First-principles data

Formula & Space group & Method & Result & observed \\
\hline
rhombohedral MgBa2Te3O12 & R-3m, No. 166 & r2SCAN & nearest neighbours (Te–O) 1.85 Å; nearest neighbours (Mg–O) 2.04 Å; nearest neighbours (Ba–O) 2.79 Å & - \\
tetragonal TiTl2Cl5F & I4mm, No. 107 & r²SCAN+rVV10 & electrons per atom (filled shells, Tl 6s) 2.0; band centre from the valence band top (filled shells, Tl 6s) -2.77 eV; electrons per atom (filled shells, Tl 6p) 0.5; band centre from the valence band top (filled shells, Tl 6p) -2.37 eV; electrons per atom (filled shells, Ti 3d) 2.1; band centre from the valence band top (filled shells, Ti 3d) -3.20 eV & - \\
KF & Fm-3m & r2SCAN & bulk over shear modulus 1.95; longitudinal sound speed 4.82 km/s; transverse sound speed 2.66 km/s; mean sound speed 2.96 km/s; Debye temperature 332 K; minimum lattice thermal conductivity 0.80 W/(m K) & longitudinal speed of sound 4.64 km/s (298 K), transverse speed of sound 2.587 km/s (298 K), Debye temperature 333 K (rocksalt, calorimetric, low-temperature limit) \\
SrCu6P2 & P4/mmm & r2SCAN & bulk modulus 83 GPa & - \\
triclinic In2Cs4S5 & P-1, No. 2 & r²SCAN+rVV10 & mean electron mass 0.39 m_e & - \\
orthorhombic PtIr4Ca2B4 & Fmmm, No. 69 & r2SCAN & field gradient Vzz (Ca) -2.98 ×10²¹ V/m²; field gradient's asymmetry (Ca) 0.72; quadrupole coupling size (Ca) 2.94 MHz; highest NQR line (Ca) 0.596 MHz; field gradient Vzz (B) 0.84 ×10²¹ V/m²; field gradient's asymmetry (B) 0.42 & - \\
trigonal NpPbLiBr6 & P-31c, No. 163 & r²SCAN+rVV10 & mean electron mass 42.00 m_e & - \\
rhombohedral CrC3N3H6S6 & R-3, No. 148 & r²SCAN+rVV10 & energy of formation -0.24 eV/atom & - \\
Li2Ga3SbO8 & R-3m & r2SCAN & mean electron mass 0.38 m_e & - \\
NaZnAs & P4/nmm & r2SCAN & hole mass (in the ab plane) 0.27 m_e; hole mass (along c) 2.0 m_e & - \\
Ca2HfH8 & Imm2 & r2SCAN & mean electron mass 1.10 m_e & - \\
double perovskite TiMgGd2O6 & - & r²SCAN shifted to the HSE06 gap & onset of direct absorption at 1 per μm 5.15 eV; calculated onset above band gap 0.13 eV; onset of direct absorption at 10 per μm 5.30 eV; direct absorption at 589 nm 0.00 per μm; efficiency of an ideal solar cell 0.5 μm thick by direct absorption 0.0 % & - \\
ScMg2Zn3 & P-3m1 & r2SCAN & unscreened plasma energy of free electrons 4.80 eV; least unscreened plasma energy over polarisations 4.27 eV; lowest plasmon 12.75 eV; plasmonic quality −ε1/ε2 at 633 nm 0.46; sunlight absorbed by an opaque piece 32 %; daylight through a 10 nm film 26 % & - \\
La2CrPt3As4 & P-4m2 & r2SCAN & electrons per atom (filled shells, Pt 5d) 8.8; band centre from the Fermi level (filled shells, Pt 5d) -4.09 eV; electrons per atom (filled shells, As 4s) 1.6; band centre from the Fermi level (filled shells, As 4s) -11.90 eV; electrons per atom (filled shells, As 4p) 3.6; band centre from the Fermi level (filled shells, As 4p) -4.41 eV & - \\
cubic MnV6Si & Pm-3, No. 200 & r2SCAN & bulk modulus 172 GPa & - \\
trigonal NiLi2P2S6 & P312, No. 149 & r2SCAN & energy above hull 7 meV/atom; cohesive energy 3.68 eV/atom; density 2.63 g/cm³ & - \\